Formula  Symmetry  Theory  Volume [Å³/atom]  experiment
CePt  Cmcm  HSEsol  23.8  volume 23.78 Å³/atom (diffraction)
Ba4B11O20F  Cmc2_1  HSE06  12.2  volume 12.04 Å³/atom (296 K, diffraction)